DFT results

Task: estimate the r²SCAN result for orthorhombic Mg2GaSi [Amm2, No. 38] (uniaxially strained by -2.25% along [100], zero transverse strain) (remark: without LO-TO splitting).
Answer: maximum zone-center phonon frequency (no LO-TO splitting) 356 cm-1

Task: estimate the HSE03 result for orthorhombic Zr2AuGa [Cmmm, No. 65] (remark: without LO-TO splitting).
Answer: maximum zone-center phonon frequency (no LO-TO splitting) 232 cm-1

Task: estimate the GGA-PBEsol result for cubic Na3AsSe4 [I-43m, No. 217] (remark: without LO-TO splitting).
Answer: maximum zone-center phonon frequency (no LO-TO splitting) 279 cm-1

Q: What does PET-OMat-S (machine-learned potential) give for hexagonal dimanganese nitride [P6_3/mmc, No. 194] (6 GPa) (remark: without LO-TO splitting)?
A: The maximum zone-center phonon frequency (no LO-TO splitting) is 578 cm-1.

Task: estimate the GGA-PBEsol result for tetragonal potassium metagallate [I-42d, No. 122] (remark: without LO-TO splitting).
Answer: maximum zone-center phonon frequency (no LO-TO splitting) 746 cm-1

Q: What does r2SCAN+D3(BJ) give for trigonal VMo2S5Se [P3m1, No. 156] (same cell size and shape as WMo2S5Se) (remark: without LO-TO splitting)?
A: The maximum zone-center phonon frequency (no LO-TO splitting) is 469 cm-1.

Task: estimate the optB88-vdW result for AsNS2F6 [C2/m] (at 1.5 GPa) (remark: without LO-TO splitting).
Answer: maximum zone-center phonon frequency (no LO-TO splitting) 1480 cm-1

Task: estimate the r²SCAN result for tetragonal V2Mn [I4/mmm, No. 139] (remark: without LO-TO splitting).
Answer: maximum zone-center phonon frequency (no LO-TO splitting) 371 cm-1

Q: What does HISS give for orthorhombic ScMgAl [Imma, No. 74] (remark: without LO-TO splitting)?
A: The maximum zone-center phonon frequency (no LO-TO splitting) is 440 cm-1.

Task: estimate the r²SCAN result for orthorhombic Sc2WN4 [Fddd, No. 70] (remark: without LO-TO splitting).
Answer: maximum zone-center phonon frequency (no LO-TO splitting) 953 cm-1

Task: estimate the HSE06+D3 result for tetragonal Bi2OS2 [P4/nmm, No. 129] ((001) in-plane biaxial strain of +3%, no out-of-plane cell relaxation) (remark: without LO-TO splitting).
Answer: maximum zone-center phonon frequency (no LO-TO splitting) 471 cm-1

Task: estimate the HISS result for hexagonal Y2AgAuTe [P-6m2, No. 187] (3 GPa) (remark: without LO-TO splitting).
Answer: maximum zone-center phonon frequency (no LO-TO splitting) 207 cm-1

Task: estimate the HSE06+D3 result for orthorhombic germanium oxide [Ibam, No. 72] (6 GPa) (remark: without LO-TO splitting).
Answer: maximum zone-center phonon frequency (no LO-TO splitting) 843 cm-1
When GeO2 (rutile-type, P42/mnm) at ambient pressure is measured, the highest zone-centre phonon is 873 cm⁻¹ (300 K, micro-Raman spectroscopy).

Q: What does r²SCAN give for tetragonal NaBaSF [P4/nmm, No. 129] (remark: without LO-TO splitting)?
A: The maximum zone-center phonon frequency (no LO-TO splitting) is 322 cm-1.

Q: What does PET-OMAD-S (machine-learned potential) give for rhombohedral Sn2Si3Ge5 [R3m, No. 160] (remark: without LO-TO splitting)?
A: The maximum zone-center phonon frequency (no LO-TO splitting) is 377 cm-1.

Task: estimate the MACE-MPA-0 (machine-learned potential) result for trigonal HfTi2ZrN4 [P3m1, No. 156] (remark: without LO-TO splitting).
Answer: maximum zone-center phonon frequency (no LO-TO splitting) 620 cm-1